Computed values

We ran GGA-PBEsol on I substituting for Se in CaLa2Se4 [I-42d] (1 in 16) and found that its energy of substitution is 1.45 eV. When Cd substituting for In in Mg2Y3In [P-3m1] (25% Cd) is calculated with SOGGA, the electronic density of states near the Fermi level (within about 0.4 eV) is 0.909 states/eV per atom. We ran PET-OMAD-S (machine-learned potential) on Pt3Mg2Si [R-3m, #166] and found that its arithmetic mean of the Voigt and Reuss shear moduli is 70.09 GPa, its VRH Young's modulus is 183.1 GPa, its stiffness matrix element C11 is 275.0 GPa, its stiffness matrix element C12 is 108.3 GPa, its stiffness matrix element C13 is 87.41 GPa and its stiffness matrix element C33 is 302.0 GPa. When AuAgCs8Br6 [Immm, #71] is calculated with HSE, the Ag–neighbour distance averaged over the 6 closest atoms is 3.775 Å. We ran WC on CoCuMn2Se4 [P-42m, #111] (remark: doubtful: it includes the strain energy of another functional's geometry) and found that its Cu3CoSe4–Mn3CoSe4 mixing energy (P-43m endmembers as reference) is -73.20 meV/atom. When the (101) surface of CaSc2In3 [P4/mmm] (13.6 Å film) is calculated with HSE12s (remark: doubtful: it includes the strain energy of another functional's geometry), the surface energy per unit area is 0.97 J m⁻². We ran r²SCAN on a neutral vacancy on the copper sublattice (next to 10 Cu and 2 Si) in Cu5Si [P-62m, #189] (36-atom simulation cell) and found that its average nearest-neighbor outward relaxation at the defect site is -0.029 Å and its maximum host-atom displacement Δr_max is 0.114 Å. When Mo2V(001) [P2_1/m, #11] (slab thickness = 14.9 Å) is calculated with PET-OMAD-S (machine-learned potential), the surface energy per unit area is 3.02 J m⁻². When a substitutional lutetium impurity at the strontium site in SrLiP [P-6m2, #187] (substituted fraction x = 1/8) is calculated with r²SCANh, the calculated maximum gap around the Fermi energy is 0.520 eV, the calculated ε(lowest unoccupied) − ε(highest occupied) is 0.335 eV, the total magnetic moment per cell is 1 μB and the maximum local spin moment is 0.071 μB. When CuNb2 [P4/nmm, #129] is calculated with HSE, the calculated E_gap is 0.00 eV. We ran r²SCAN+SOC on Pt3Mo [P4/mmm, #123] and found that its electronic density of states near the Fermi level (within about 0.4 eV) is 0.799 states/eV per atom. As measured, Pd2Mg (Pnma) has a = 5.442, b = 4.167, c = 8.013 Å (powder X-ray diffraction, on the paper's own axes). We ran r²SCAN on Pd2Mg [Pnma, #62] and found that its length of lattice vector a is 5.483 Å, its lattice parameter b is 4.133 Å, its lattice parameter c is 8.098 Å, its D_calc is 8.584 g cm⁻³, its nearest-neighbor distance averaged over all atoms is 2.672 Å and its closest atom–atom distance is 2.667 Å. We ran HSE on TlLuPo2 [R-3m, #166] and found that its calculated minimum direct energy gap is 1.175 eV. We ran HSE on the (010) surface of Pb3Zn2S5 [C2/m] (6.1 Å film) and found that its calculated E_gap is 1.44 eV. When a substitutional hafnium impurity at the niobium site in NbSc2Si2 [P4/mbm, #127] (substituted fraction x = 1/6) is calculated with HSE, the electronic density of states near the Fermi level (within about 0.4 eV) is 0.578 states/eV per atom. We ran HSE on a substitutional lead impurity at the zinc site in chalcopyrite SnZnSb2 (substituted fraction x = 1/10) (remark: doubtful) and found that its total magnetic moment per cell is 0.000 μB. We ran MACE-MPA-0 (machine-learned potential) on CoMgGe(100) [P4/nmm, #129] (slab thickness = 5.8 Å) and found that its surface energy per unit area is 1.22 J m⁻². When VRbSe2 [Fddd, #70] is calculated with PBEsol+DMFT, the maximum PM-phase persistent d-shell moment is 0.977 μB and the instantaneous d-shell moment (maximum over sites) is 1.960 μB. When a neutral native carbon interstitial in Sn2Ge3C [Cm, #8] (30-site supercell, all Δμ = 0 relative to the elemental phases) is calculated with SOGGA (remark: doubtful: it includes the strain energy of another functional's geometry), the ΔEf is 1.37 eV. When a neutral vacancy on the zinc sublattice in Ga5ZnY [P4/mmm, #123] (28-site supercell, all Δμ = 0 relative to the elemental phases) is calculated with PET-OMAD-S (machine-learned potential), the ΔEf is -0.02 eV. We ran GGA-PBEsol on a (100)-oriented film of VGdO4 (around 7 angstroms thick, outermost oxygen swapped out for selenium) and found that its maximum local spin moment is 6.851 μB. We ran GGA-PBEsol on a substitutional niobium impurity at the platinum site (next to 6 Te) in mitrofanovite Pt3Te4 (substituted fraction x = 1/12) and found that its electronic density of states near the Fermi level (within about 0.4 eV) is 0.402 states/eV per atom. When Zn2CuRu [R-3m, #166] is calculated with GGA-PBEsol, the average Fermi velocity is 4.773 10⁵ m/s, the arithmetic mean of the Voigt and Reuss shear moduli is 61.23 GPa, the VRH Young's modulus is 163.9 GPa, the stiffness matrix element C11 is 272.1 GPa, the stiffness matrix element C12 is 126.2 GPa and the stiffness matrix element C13 is 105.7 GPa. We ran r²SCAN on Cu4Ni4Rh [I4/mmm, #139] and found that its electronic density of states near the Fermi level (within about 0.2 eV) is 1.122 states/eV per atom, its electron spin polarization in an energy window around EF is -52.73 % and its maximum local spin moment is 0.458 μB.